compound, space group, case, functional, calculated bandgap [eV], experiment
Al1 Ga1 In2 O6, R3, "+2% strain along [0001], no Poisson relaxation", mBJ, 4.0, -
InGaN2, P3m1, -, PBEsol+D3(BJ), 0.3, "In0.5Ga0.5N (alloy, wurtzite, P63mc): band gap = 1.75 eV (film, 295 K, optical absorption)"
Al1 Co1 Na2 O4, C2/m, -2.4% uniaxial deformation along [001], DFT-PBEsol, 1.1, -
Al3 As4 In1, P-43m, +1% uniaxial deformation along [110], DFT-PBE, 1.1, -